Computed values

1. Mn2FeSbO6 (Pc): hybrid DFT (HSE06) calculated direct gap E_g^dir 2.61 eV
2. Sc3SiTe2 (C2/m): r²SCAN+rVV10 density 4.89 g/cm^3, formation energy with respect to competing phases 2 meV/atom, atomisation energy per atom 4.96 eV per atom, DOS at E_F 0.42 per eV per atom
3. half-Heusler MgNiSb (F-43m), (331) surface, no spin: DFT (r2SCAN) specific surface energy 1.13 J/m²
4. Na6Ti2O7 (P2/c): DFT (r2SCAN) r2SCAN electronic dielectric constant 2.76
5. Ti4MoCo (Cmmm): DFT (r2SCAN) bulk modulus B 135 GPa
6. Be2SnSiP4 (I-4): AMSET (on r²SCAN's bands) electron drift mobility in the PV cell 540.5 cm²/Vs, μ_h in the photovoltaic cell 416.4 cm²/Vs
7. MgZn3S4 (P-43m): r²SCAN+rVV10 formation energy per atom -1.13 eV per atom
8. CdBe4Te5 (I-4m2): r²SCAN+rVV10 shear modulus 32 GPa, modulus of elasticity in tension 81 GPa
9. Cu5FeO8 (P-1): r²SCAN+U average volume per atom 11.0 Å³ per atom
10. Ga2Ti5N3 (R-3m): DFT (r2SCAN) shear modulus 123 GPa, modulus of elasticity in tension 301 GPa
11. NaSrP (P-62m): DFT (r2SCAN) average volume per atom 25.4 Å³ per atom
12. NaSbF6 (Fm-3m): DFT (r2SCAN) average volume per atom 18.0 Å³ per atom [lab value: volume 17.13 Å³/atom (diffraction)]
13. Mn4CoNi3Ge4 (Pm): DFT (r2SCAN) density 7.76 g/cm^3, formation energy with respect to competing phases 25 meV/atom, atomisation energy per atom 4.21 eV per atom, DOS at E_F 0.39 per eV per atom
14. BiSb3S6 (P2_1/m): r²SCAN+rVV10 shear modulus 18 GPa, modulus of elasticity in tension 45 GPa
15. Co5Ge (Cmmm): DFT (r2SCAN) density 8.97 g/cm^3, formation energy with respect to competing phases 69 meV/atom, atomisation energy per atom 4.55 eV per atom, DOS at E_F 0.60 per eV per atom
16. CuNbF6 (P4_2/mcm): r²SCAN+rVV10 bulk modulus B 67 GPa
17. Sc2Ni2Sn (0 4 1) surface (Cmmm), non-spin-polarized: DFT (r2SCAN) vacuum work function 3.87 eV
18. Na2ZnGe (Cmcm): DFT (r2SCAN) average volume per atom 22.8 Å³ per atom [lab value: volume 23.45 Å³/atom (167 K, diffraction)]
19. PtBe4Al (F-43m): MS2 average volume per atom 9.8 Å³ per atom
20. Sc3Ir2 (I4/mcm): DFT (r2SCAN) density 9.26 g/cm^3, formation energy with respect to competing phases 43 meV/atom, atomisation energy per atom 6.17 eV per atom, DOS at E_F 0.60 per eV per atom
21. KInO2 (R-3m): DFT (r2SCAN) formation energy per atom -1.82 eV per atom
22. Nowotny–Juza LiZnN: AFQMC on cohesion (against r²SCAN) AFQMC correction to E_coh 0.01 eV per atom
23. MnPd3O8 (1 0 1) surface (P2/m): DFT (r2SCAN) specific surface energy 1.08 J/m²
24. HfZn (3 1 0) surface (Pm-3m): DFT (r2SCAN) vacuum work function 3.96 eV